According to DFT-HSE06, PbW2O7 (space group Fmm2) has a calculated direct gap Eg^dir of 3.03 eV. According to r²SCAN+rVV10, BeCa2CrN4 (space group I-4, tetragonal) has a V/N of 11.8 Å3/atom. At the DFT-PBE level, Co5CrGe2 (space group P4/mmm, tetragonal) shows a V/N of 11.7 Å3/atom. At the DFT-PBE level, NaCl-type SeSn (311) shows a surface energy per unit area of 0.20 J/m². According to the learned potential PET-MAD, at its own relaxed structure and not DFT's, Li3Be2Ga2F13 (space group P3) has a V0 (MLIP-relaxed structure) of 11.61 Å3/atom, a MLIP formation energy (MLIP-relaxed structures) of -3.127 eV atom⁻¹ and a ΔE_MLIP vs. competing phases (all phases MLIP-relaxed) of 62 meV atom⁻¹. At the r²SCAN+U level, F12Mn3Rb2 (space group R-3m, rhombohedral) shows a ρ of 3.66 g cm⁻³ and a decomposition energy ΔEd (compound minus competing phases) of 33 meV atom⁻¹. At the r²SCAN+U+rVV10 level, Cl3TiTl (space group C2/m, monoclinic) shows a V/N of 25.5 Å3/atom. According to r²SCAN+rVV10, MnRbTe3Y (space group Cmcm, orthorhombic) has a highest magnetic moment on any atom of 4.26 Bohr magnetons, a saturation magnetic polarisation Js of 0.00 T and an energy of the lowest non-ferromagnetic order relative to the ferromagnetic state of -61 meV per magnetic atom. According to r²SCAN+rVV10, Au3Bi2CsNa2 (space group R-3m, rhombohedral) has a magnetization M of 0.00 μB per atom. According to r²SCAN+U, Sr2FeAuO6 (space group C2/m) has an enthalpy of formation of -1.84 eV atom⁻¹. At the G0W0 from r²SCAN level, BLiO2 (space group Cc, monoclinic) shows a min. Eg^dir (G0W0, r2SCAN start) of 12.04 eV and a r2SCAN-based G0W0 direct–fundamental gap difference of 0.28 eV. As measured, BLiO2 (P21/c) has an optical gap of 7.56 eV (vacuum-UV transmission cutoff). At the r²SCAN+D4 level, C2Cl3O2Pt2 (space group P1, triclinic) (non-spin-polarized) shows a V/N of 20.0 Å3/atom. According to r²SCAN+rVV10, Na2(ClO4)2·H2O (space group C2/c) has an enthalpy of formation of -0.76 eV atom⁻¹. At the DFT-PBE level, TeTl (space group I4/mcm, tetragonal) shows a V/N of 34.9 Å3/atom. In the lab, TeTl (P42/nmc) shows a volume of 31.97 Å³/atom (diffraction). At the r²SCAN fit to orders level, perovskite YTiO3 (space group Pnma) shows a magnon bandwidth W from a fit to the energies of magnetic configurations of 185 meV, a Weiss constant from a fit to ordered spin states of 187 K and a spin-wave stiffness D from energy mapping of 240 meV Å². When it is measured, the Curie-Weiss temperature is 33 K (magnetic susceptibility). At the DFT-r2SCAN level, FeTa (space group Pm-3m, cubic) shows a V/N of 14.3 Å3/atom. According to optB86b-vdW, F5IPb2Sn (space group P4mm, tetragonal) has a magnetization M of 0.00 μB per atom. At the DFT-HSE06 level, O4PSb (space group P2_1/m, monoclinic) shows a V/N of 14.6 Å3/atom. At the DFT-r2SCAN level, wurtzite BP (space group P63mc) shows a ρ of 2.97 g cm⁻³, a decomposition energy ΔEd (compound minus competing phases) of 14 meV atom⁻¹ and a cohesive energy of 5.26 eV atom⁻¹. In experiments on BP (F-43m), the cohesive energy is 984 kJ/mol (heats of formation). In experiments on BP (sphalerite, F-43m), the density is 2.9 g/cm³ (low-temperature form). According to r²SCAN+D4, BCl2GaH4 (space group P2_1/m, monoclinic) has a calculated direct gap Eg^dir of 5.51 eV. According to r²SCAN+rVV10, K2Se (space group Pnma) has an enthalpy of formation of -1.29 eV atom⁻¹. As measured, K2Se (CaF2 structure (C1), Fm-3m) has a formation enthalpy of -373 kJ/mol (298 K). At the DFT-r2SCAN level, BaIr2Zn (space group R-3m, rhombohedral) shows an enthalpy of formation of -0.21 eV atom⁻¹. At the DFT-r2SCAN level, Cd3MnSe4 (space group I-42m, tetragonal) shows an enthalpy of formation of -0.80 eV atom⁻¹. At the DFT-r2SCAN level, Li4O8Pd3 (space group R-3m, rhombohedral) shows a QTAIM atomic charge q(O) of -1.00 e. According to r²SCAN+rVV10, AuBrMg (space group P-3m1, trigonal) has an enthalpy of formation of -0.89 eV atom⁻¹. At the DFT-PBE level, BaK2Pt2 (space group Ibam, orthorhombic) shows a V/N of 39.6 Å3/atom. According to DFT-r2SCAN, Ca3GeZn5 (space group Ima2, orthorhombic) has a V/N of 20.5 Å3/atom. At the r²SCAN+rVV10 level, Pd2Rh4Sr3Zn6 (space group I4/mmm, tetragonal) shows a modulus of rigidity of 24.6 GPa and a Young's modulus (Y) of 67.6 GPa. At the DFT-r2SCAN level, F6LiScSr (space group P2_1/c, monoclinic) shows a V/N of 13.5 Å3/atom. At the DFT-r2SCAN level, Ti4H5 (space group R-3m) shows a magnetization M of 0.00 μB per atom. At the DFT-HSE06 level, F7InLu2 (space group Cmmm, orthorhombic) shows a magnetization M of 0.00 μB per atom. At the HSEsol level, MgAl2Te4 (space group I-4) shows a magnetization M of 0.00 μB per atom.